Q: What does PBEsol give for cubic perovskite KNiF$_{3}$ ((001) in-plane biaxial strain of +0.8%) (remark: doubtful)?
A: The theoretical band gap is 0.00 eV.
Experimentally, unstrained KNiF3 (cubic perovskite, Pm-3m) has a band gap of 6.2 eV (approximate value).

Task: estimate the rSCAN result for orthorhombic-II HfO$_{2}$ (pressure: 4.5 GPa).
Answer: hole mass (harmonic mean over directions) 1.030 m_e

Task: estimate the LDA result for Ga$_{4}$TeSe$_{2}$S (Cm, No. 8) ((001) in-plane biaxial strain of +2.4%).
Answer: theoretical band gap 0.24 eV

Task: estimate the LDA result for hexagonal BN ((0001) in-plane biaxial strain of +2.4%).
Answer: volume 9.2 Å³/atom
In experiments on unstrained BN (P63/mmc), the volume is 9.04 Å³/atom (diffraction).